formula; symmetry; system; lab value; theory; V/N [Å3/atom]
Ni₃TeO₆; R3, No. 146; -1% (0001) biaxial strain; unstrained Ni3TeO6 (R3): volume 10.37 Å³/atom (292 K, diffraction); SevenNet-0 (machine-learned potential); 10.6
chalcopyrite ZnGeP2; I-42d; +1% uniaxial strain along [001]; unstrained ZnGeP2 (I-42d): volume 20.05 Å³/atom (diffraction); optB88-vdW; 20.9
Cd₂SeTe; P4̄m2, No. 115; +3% (001) biaxial strain; -; PET-MAD-S 1.6 (machine-learned potential); 32.5
CoPtFe₂; P2/m, No. 10; -; -; MACE-MPA-0 (machine-learned potential); 12.9